Task: estimate the SevenNet-0 (machine-learned potential) result for ilmenite-type MgSnO3 (+1.5% uniaxial strain along [0001]).
Answer: average volume per atom 11.8 A^3/atom

Task: estimate the SevenNet-0 (machine-learned potential) result for Rh3Pb2Se2 (rhodium lead selenide) [R-3m] (at 4 GPa).
Answer: average volume per atom 19.6 A^3/atom

Q: What does DFT-r2SCAN give for HgInGaTe4 (mercury indium gallium telluride) [I-4] (+0.75% biaxial strain in the (001) plane)?
A: The average volume per atom is 35.1 A^3/atom.

Task: estimate the CHGNet 0.3.0 (machine-learned potential) result for PbZrO3 (lead zirconium oxide) [P4mm] (+1.5% biaxial strain in the (100) plane).
Answer: average volume per atom 15.6 A^3/atom
As measured, unstrained PbZrO3 (Pbam) has a volume of 14.27 Å³/atom (100 K, diffraction).

Q: What does DFT-r2SCAN give for CdGaS2Cl [P2/m]?
A: The average volume per atom is 23.2 A^3/atom.

Task: estimate the PET-OMat-S (machine-learned potential) result for Sc5Y2N7 (scandium yttrium nitride) [R-3m].
Answer: average volume per atom 12.4 A^3/atom

Q: What does DFT-PBE give for the Mg-Fe-Cd-Al compound MgFe12Cd12Al4 [I-43m]?
A: The average volume per atom is 16.6 A^3/atom.

Q: What does PET-MAD-S 1.6 (machine-learned potential) give for Au4SnSb (gold tin antimonide) [R3] (at 4 GPa)?
A: The average volume per atom is 19.8 A^3/atom.

Q: What does PET-OMAD-S (machine-learned potential) give for ScAlO3 (scandium aluminum oxide) [R32] (+1% uniaxial strain along [0001])?
A: The average volume per atom is 10.1 A^3/atom.
Experimentally, unstrained ScAlO3 (Pnma) has a volume of 9.30 Å³/atom (283 K, diffraction).

Task: estimate the rigid-ion Morse (force field) result for cuprite (Cu2O) (+1.2% biaxial strain in the (111) plane).
Answer: average volume per atom 13.1 A^3/atom
Measurements on unstrained Cu2O (Pn-3m) find a volume of 12.96 Å³/atom (diffraction).

Task: estimate the DFT-PBEsol result for TiTaC2 [R-3m] (+1% uniaxial strain along [0001]).
Answer: average volume per atom 10.5 A^3/atom

Task: estimate the DFT-PBEsol result for NaV2O5 (sodium vanadium oxide) [Pmmn] (started as Pmmn).
Answer: average volume per atom 12.2 A^3/atom
Measurements on it find a volume of 12.12 Å³/atom (diffraction).

Task: estimate the SevenNet-0 (machine-learned potential) result for Ni3GeSi2 [Pm] (-2% uniaxial strain along [001]).
Answer: average volume per atom 12.2 A^3/atom

Task: estimate the rVV10 result for PbHgSe2 (lead mercury selenide) [P3m1].
Answer: average volume per atom 35.3 A^3/atom

Task: estimate the DFT-PBE result for the Au-Hg-Pb compound AuHgPb8 [C222] (-1.5% biaxial strain in the (010) plane).
Answer: average volume per atom 30.8 A^3/atom

Q: What does optB88-vdW give for LiInI4 (lithium indium iodide) [R-3m]?
A: The average volume per atom is 34.8 A^3/atom.
In experiments on LiInI4 (P21/c), the volume is 40.04 Å³/atom (diffraction).

Task: estimate the Tersoff (force field) result for SiGe [P63/mmc] (+2.4% uniaxial strain along [11-20]).
Answer: average volume per atom 21.6 A^3/atom

Task: estimate the Tersoff (force field) result for GeSi7 [P-43m] (-2.25% biaxial strain in the (001) plane).
Answer: average volume per atom 19.9 A^3/atom

Task: estimate the MACE-MPA-0+D3(BJ) (machine-learned potential) result for Bi3GaO6 [R3].
Answer: average volume per atom 14.7 A^3/atom

Q: What does DFT-PBE give for W2MoS6O3 [Cmmm] (at 1 GPa)?
A: The average volume per atom is 22.9 A^3/atom.

Task: estimate the rigid-ion Morse (force field) result for GeSnO4 [P21/c].
Answer: average volume per atom 10.6 A^3/atom

Task: estimate the vdW-DF2 result for Au2Sb (gold antimonide) [P4/nmm].
Answer: average volume per atom 24.0 A^3/atom

Q: What does DFT-r2SCAN give for ferroelectric LiNbO3 [R3c] (-1% uniaxial strain along [11-20])?
A: The average volume per atom is 10.5 A^3/atom.
In the lab, unstrained LiNbO3 (R3c) shows a volume of 10.62 Å³/atom (300 K, diffraction).

Task: estimate the DFT-PBE result for cubic PbHfO3.
Answer: average volume per atom 14.4 A^3/atom
As measured, PbHfO3 (Pbam) has a volume of 14.10 Å³/atom (100 K, diffraction).

Task: estimate the CHGNet 0.3.0+D3(BJ) (machine-learned potential) result for InS (indium sulfide) [C2/m] (+1% biaxial strain in the (010) plane) (remark: doubtful: it relaxed to a cell whose proportions differ from the given one's by over 8%).
Answer: average volume per atom 23.3 A^3/atom
When unstrained InS (Pnnm) is measured, the volume is 23.29 Å³/atom (diffraction).

Task: estimate the revTPSS result for alpha′-Ag3In [Pm-3m].
Answer: average volume per atom 17.7 A^3/atom
Measurements on Ag3In (Pm-3m) find a volume of 17.79 Å³/atom (diffraction).

Q: What does rev-vdW-DF2 give for H2CoO2 [P-3m1]?
A: The average volume per atom is 7.7 A^3/atom.

Task: estimate the PET-OMat-S (machine-learned potential) result for BaSc2SnO6 (barium scandium tin oxide) [R32].
Answer: average volume per atom 14.0 A^3/atom

Task: estimate the DFT-PBEsol result for SnSi6C7 [R3m] (+3% biaxial strain in the (0001) plane).
Answer: average volume per atom 11.7 A^3/atom

Task: estimate the DFT-PBEsol result for TaAs [F-43m].
Answer: average volume per atom 23.7 A^3/atom

Task: estimate the PET-OMat-S (machine-learned potential) result for Ba2YNbO6 (barium yttrium niobium oxide) [P4/mmm] (P4/mmm order with 67% unlike pairs).
Answer: average volume per atom 15.7 A^3/atom
Experimentally, Ba2YNbO6 (Fm-3m) has a volume of 14.99 Å³/atom (diffraction).

Q: What does PET-OMat-S (machine-learned potential) give for ZrSi (zirconium silicide) [P63/mmc]?
A: The average volume per atom is 20.8 A^3/atom.
Measurements on ZrSi (Cmcm) find a volume of 17.49 Å³/atom (diffraction).